formula; space group; system; functional; remark; result; experimental value
trigonal Co2Mo3NiSi3; P3m1; under uniaxial strain of -2% in the [1-100] direction; DFT-r2SCAN; -; volume 14 Å³/atom; -
hexagonal F2HIn; P6_3/mmc; -; DFT-HSE06; -; "elastic constant C13 17.50 GPa; elastic constant C33 26.74 GPa; elastic constant C44 2.38 GPa; longitudinal speed of sound in a polycrystal 2.746 km/s"; -
orthorhombic Al2Ru; Fddd; -; DFT-HSE06; -; calculated band gap 0.6 eV; band gap 0.3 eV (polycrystal, 95% dense, Arrhenius fit of resistivity above 500 K)
Nb2CoRu3; Cmmm; -; DFT-r2SCAN; -; density of states within about 0.2 eV of the Fermi level 0.861 states/eV per atom; -
orthorhombic AlCo2Cu2Rh; Imm2; -; DFT (LDA); -; calculated band gap 0.0 eV; -
cubic CN; F-43m; -; DFT-HSE06; -; "density of states within about 0.2 eV of the Fermi level 0.488 states/eV per atom; mean Fermi velocity 7.376 10⁵ m/s"; -
monoclinic C3S2Ti6; C2/m; +1% equibiaxial strain in (100); MACE-MPA-0 (machine-learned potential); -; volume 13 Å³/atom; -
tetragonal Cs2F4Mn; I4/mmm; -; HISS; not the ground state; "elastic constant C33 51.51 GPa; elastic constant C44 10.32 GPa; largest spin moment on one atom 4.464 μB; Poisson's ratio (Hill average) 0.305; longitudinal speed of sound in a polycrystal 3.434 km/s; transverse speed of sound in a polycrystal 1.819 km/s"; -